At the a Pourbaix diagram (r2SCAN, with tabulated energies of ions and oxides) level, Hf₅N₂ (C2/c) (pH: 7) shows a driving force to decompose in water at pH 7 and 0 V of 3.69 eV per atom, a share of its atoms other than O and H that dissolve or leave as gas at pH 7 and 0 V of 29 % and a volume of the solids with oxygen that it turns into at pH 7 and 0 V, over its own of 1.5.

According to a Pourbaix diagram (r2SCAN+rVV10, with tabulated energies of ions and oxides), Ag2BeSnTe4 (I-42m) (pH: 7) has a driving force to decompose in water at pH 7 and 0 V of 0.37 eV per atom, a share of its atoms other than O and H that dissolve or leave as gas at pH 7 and 0 V of 0.00 % and a volume of the solids with oxygen that it turns into at pH 7 and 0 V, over its own of 0.1.

At the a Pourbaix diagram (r2SCAN, with tabulated energies of ions and oxides) level, ZnSr₂Li (Amm2) (pH: 7) shows a driving force to decompose in water at pH 7 and 0 V of 3.61 eV per atom, a share of its atoms other than O and H that dissolve or leave as gas at pH 7 and 0 V of 100 % and a volume of the solids with oxygen that it turns into at pH 7 and 0 V, over its own of 0.0.